formula, space group, system, method, remark, result, expt.
Al2 Ca2 Se5, Ima2, -, r2SCAN0, -, volume per atom 24.3 A^3/atom, -
ordered Sn0.2Ge0.8, R3m, pressure: 6 GPa, GFN1-xTB (tight binding), -, volume per atom 24.0 A^3/atom, -
C3 S1 Se2 Y6, C2/m, "(001) biaxial strain, ε = +1.5%", DFT (PBEsol), without LO-TO splitting, maximum zone-center phonon frequency (no LO-TO splitting) 439 cm⁻¹, -
C1 Ge12 Si3, P3m1, -, BEEF-vdW, -, heat of formation 0.19 eV/atom, -
Na3 O4 U1, I4/mmm, -, MACE-MPA-0 (machine-learned potential), -, compression modulus 68 GPa, -
Bi1 O5 Ta1, C2/c, -, PET-OMat-S (machine-learned potential), -, compression modulus 36 GPa, -
Ba2 Na1 O4 Sc1, P4/mmm, -, r2SCAN+D3(BJ)-ATM, -, "calculated direct gap E_g,dir 1.161 eV", -
O5 S1 Sc2 Sr3, P4/mmm, "(001) biaxial strain, ε = +2.25%", DFT (LDA), -, mean electronic dielectric constant ε_∞ 4.713; static refractive index n(0) averaged over directions 2.171; birefringence Δn (n_e − n_o) -0.014, -
La1 Sb1 Se1 Y1, P2/m, -, AM05, -, electronic density of states near the Fermi level (within about 0.4 eV) 0.446 states/eV per atom, -
ordered Cs0.5Rb1.5Se, P-4m2, -, DFT (PBEsol), -, compression modulus 15 GPa, -
Ge1 N1 Na1, P63mc, -, DFT (PBEsol), -, volume per atom 14.1 A^3/atom, -
Ca2AsSb2, Immm, -, hybrid DFT (HSE06), without LO-TO splitting, maximum zone-center phonon frequency (no LO-TO splitting) 218 cm⁻¹, -
Cs3 La3 S1 Te5, Cm, -, DFT (r2SCAN), -, average distance between Te and its 3 nearest neighbours 3.266 Å; average distance between S and its 3 nearest neighbours 2.917 Å, -
As1 Br3 Ca3, Pm-3m, -, DFT (PBEsol), -, calculated band gap E_g 1.50 eV, -
Nb1 Se2, R-3m, -, r2SCAN+rVV10, -, electronic density of states near the Fermi level (within about 0.4 eV) 0.529 states/eV per atom, -
ordered Mg0.8Cd0.2O, I4/m, -, DFT (r2SCAN), -, calculated band gap E_g 3.10 eV, -
ordered Mg0.5Cd0.5As2, F222, -, DFT (PBEsol), -, isotropic shear modulus μ (Hill approximation) 17.55 GPa; Young's modulus (Voigt–Reuss–Hill average) 46.35 GPa; highest Γ-point phonon frequency of the simulation cell 295.8 cm⁻¹; ΔE_mix vs. I4122 CdAs2 and I4122 MgAs2 0.967 meV atom⁻¹; Hill-averaged Poisson ratio 0.321; isotropic aggregate V_P 3.649 km/s, -
Cs1 I6 In2 La1, R3, "(0001) biaxial strain, ε = -0.8%", DFT (PBEsol), -, softest optical mode frequency at q = 0 (negative if unstable) 19.36 cm⁻¹; mean electronic dielectric constant ε_∞ 4.758; static refractive index n(0) averaged over directions 2.181, -
1T-HfS2, P-3m1, +2% uniaxial strain along [1-100], PBEsol on HSE06 bands + SOC, -, "electron mobility (directional average, 300 K) 27.34 cm²/Vs; electron mobility μ_e in the loading direction at T = 300 K 19.33 cm²/Vs; average electron mobility perpendicular to the stress at 300 K 31.35 cm²/Vs; direction-averaged hole drift mobility at 300 K 20.91 cm²/Vs; hole mobility along the stress direction at 300 K 8.954 cm²/Vs; average hole mobility perpendicular to the stress at 300 K 26.89 cm²/Vs", -
Mn1 Ni1 O2, Cmmm, -, DFT (r2SCAN), doubtful, magnetization M 1.23 μB/atom, -
HfV2WN4, Pmm2, on the lattice of HfNb2WN4, r2SCAN+rVV10, -, calculated band gap E_g 0.00 eV, -
MgTiPtCu, F-43m, -, HSE12s, -, softest optical mode frequency at q = 0 (negative if unstable) 90.06 cm⁻¹, -
CaPt2Zn3, P6/mmm, -, DFT (r2SCAN), -, out-of-plane (c-axis) ρλ product 7.295 10⁻¹⁶ Ω m², -
Cu1 Nb1 Ni2, P4/mmm, -, DFT (LDA), -, electronic density of states near the Fermi level (within about 0.2 eV) 1.059 states/eV per atom; Fermi velocity averaged over the Fermi surface 2.720 10⁵ m/s, -
rhombohedral LaFeO3, -, -, DFT (LDA), -, electronic density of states near the Fermi level (within about 0.4 eV) 0.648 states/eV per atom; degree of spin polarisation around E_F -57.51 %; largest local spin magnetic moment μ_spin 2.837 Bohr magnetons, "LaFeO3 (Pnma): ordered moment = 4 μB (for Fe, 290 K, neutron powder diffraction)"
ordered In0.25Al0.75Sb, P-43m, -, DFT (PBEsol), -, softest optical mode frequency at q = 0 (negative if unstable) 46.23 cm⁻¹; Tr(κ_L)/3 at 300 K 16.72 W/(m·K); average lattice thermal conductivity of the isotopically pure crystal at 300 K 16.86 W/(m·K), -
Al3 La1 Pt4, R-3m, "(11-20) biaxial strain, ε = +0.75%", hybrid DFT (HSE06), -, calculated band gap E_g 0.00 eV, -
Pb3 S1 Te3 Zn1, Amm2, -, DFT (PBEsol), doubtful, static dielectric constant ε_0 42.5, -
Ag1 Hf2 Zr1, P4/mmm, -, PET-MAD-S 1.6 (machine-learned potential), -, isotropic shear modulus μ (Hill approximation) 42.22 GPa; Young's modulus (Voigt–Reuss–Hill average) 111.0 GPa; elastic constant C11 150.0 GPa; elastic constant C12 58.27 GPa; elastic constant C13 87.03 GPa; elastic constant C33 131.9 GPa, -
Cr7Ge, Pm-3, -, DFT (LDA), doubtful: it includes the strain energy of another functional's geometry, heat of formation -0.01 eV/atom, -
Co2 Cu1 Nb3, P-3m1, +2% strain applied along the [11-20] axis, hybrid DFT (HSE06), -, electronic density of states near the Fermi level (within about 0.2 eV) 0.610 states/eV per atom; strain energy per atom 4.208 meV atom⁻¹; uniaxial stress (tension positive) 4.608 GPa, -
Ca3 S2 Te1, P-3m1, "(0001) biaxial strain, ε = -1.5%", hybrid DFT (HSE06), -, "calculated direct gap E_g,dir 2.844 eV", -